Compound  Symmetry  Case  Theory  Remark  Result  lab value
NaRbHI(110) surface  P4mm  12.3 Å film  HSE06@PBE  -  ionization energy 5.42 eV  -
Ru  -  film, in (111) orientation,, about 11 Å thick, with Co for the outermost Ru  DFT-PBEsol  -  workfunction 4.89 eV  -
Al3N2P(100) surface  Imm2  5.0 Å film  DFT-PBE  -  mean distance to the closest neighbouring atom 1.930 Å; film thickness (nucleus to nucleus) 4.266 Å; smallest interatomic separation 1.820 Å  -
SnZnBr6  -  2D sheet  HSE06@PBE  -  ionization energy 7.92 eV  -
FeNi(11-20) surface  P-6m2  6.2 Å film  MACE-MPA-0 (machine-learned potential)  -  surface formation energy 2.53 J m-2  -
Al2CS  R3m  -  DFT-PBE  -  formation enthalpy -0.47 eV atom⁻¹  -
Al2NP(11-20) surface  R3m  6.9 Å film  DFT-PBE  -  surface formation energy 0.47 J m-2  -
Ga6As3PSb2  P1  -  DFT-PBEsol  -  mean P–neighbor distance (4 nearest neighbors) 2.386 Å  -
Al2In2N3P(010) surface  Cm  5.3 Å film  RPBE+D3  -  ionization energy 5.08 eV  -
ZrGeO4  I41/a  -  DFT-PBEsol  -  calculated density 6.060 g cm⁻³; mean distance to the closest neighbouring atom 1.840 Å; lattice constant a 4.868 Å; unit-cell edge length c 10.54 Å; mean Zr–neighbor distance (8 nearest neighbors) 2.198 Å  a = 4.87, c = 10.57 Å (scheelite type)
Ni7IrGe2Si6  Pm  neutral interstitial Si, 32-atom cell, from the pure elements  DFT (LDA)  doubtful: it includes the strain energy of another functional's geometry  E_f 1.52 eV  -
HfSn3O8  Pmmm  Ga substituting for Sn (site 2 of 3), 1 in 6  DFT (LDA)  doubtful: it includes the strain energy of another functional's geometry  substitution energy E_sub 1.95 eV  -
PtGe4  P4/nbm  -  DFT-PBEsol  -  formation enthalpy -0.16 eV atom⁻¹  -
PtCo2Fe3  P4/mmm  -  DFT-r2SCAN  -  magnetic moment 2.17 Bohr magnetons per atom  -
ordered Ge0.1Si0.9  I-4  -  r2SCANh  -  calculated largest eigenvalue gap in the neighborhood of the Fermi level 1.235 eV; calculated electronic gap between occupied and empty levels 1.235 eV  -
Al4NAs2Sb  Pmm2  -  DFT-r2SCAN  -  volume per atom 20.2 Å3/atom  -
L21 Ru2AlTi  -  -  DFT-PBE  doubtful: the average over energy may be far from the value at the Fermi level itself, and can even change the other way  N(E) within ~0.4 eV of EF 0.728 states/eV per atom  -
CuSr2O3(001) surface  Immm  6.3 Å film  DFT-PBE  -  workfunction 2.16 eV  -
ordered In0.2Al0.8P0.6As0.4  Imm2  -  MACE-MPA-0 (machine-learned potential)  -  elastic Debye temperature θD 390.9 K  -
Pt2GeSi  Pmc21  -  DFT-r2SCAN  -  N(E) within ~0.2 eV of EF 0.209 states/eV per atom  -
BN  Fmm2  2D sheet, 1 layer  HSE06@PBE  -  calculated lowest direct bandgap 6.115 eV  BN (hexagonal (layered), P63/mmc): smallest direct gap = 6.42 eV (film, 300 K, photocurrent excitation spectroscopy)
rutile TiO2(001) surface  -  7.4 Å film  DFT-PBE  -  conduction band minimum below the vacuum level 4.18 eV  TiO2 (rutile, P42/mnm): electron affinity = 4 eV
Al4B2As3Sb3  P3m1  neutral vacancy on the As sublattice (next to 1 Al and 3 B), 36-atom cell  DFT-PBE  doubtful: the moment doesn't fit the electron count, so bands are partly filled on this k-mesh  total spin magnetic moment of the cell 0.524 μB; largest on-site spin moment 0.131 μB  -
NbNO(110) surface  I41md  4.2 Å film  DFT-PBE  -  conduction band minimum below the vacuum level 4.48 eV  -
rock-salt ZrN  -  Pb-on-Zr substitution, 1 in 16  AM05  -  N(E) within ~0.4 eV of EF 0.308 states/eV per atom  -
V2MgO6  C2/m  -  TPSS  -  calculated largest eigenvalue gap in the neighborhood of the Fermi level 2.667 eV; calculated electronic gap between occupied and empty levels 2.667 eV  -
Ge3SSeTe  P3m1  2D sheet, 1 layer  rev-vdW-DF2  doubtful  ionization energy 5.81 eV  -
NiPdPtCo  P4mm  -  EAM (force field)  -  G_VRH 60.29 GPa; VRH Young's modulus 164.0 GPa; c11 291.6 GPa; c12 128.4 GPa; c13 174.3 GPa; c33 225.5 GPa  -
B1 ZrC  -  -  DFT-PBE  -  volume per atom 13.1 Å3/atom  volume = 12.98 Å³/atom (298 K, diffraction)
YCBr  C2/m  -  PBE+D3(BJ)  -  N(E) within ~0.2 eV of EF 0.276 states/eV per atom  -
Be2PI  R3m  2D sheet, 3 layers  r2SCAN+D3(BJ)-ATM  -  cleaving energy 0.39 J m-2  -
ordered PdSi0.5Ge0.5(010) surface  Pmc21  18.5 Å film  DFT-r2SCAN  -  workfunction 4.34 eV  -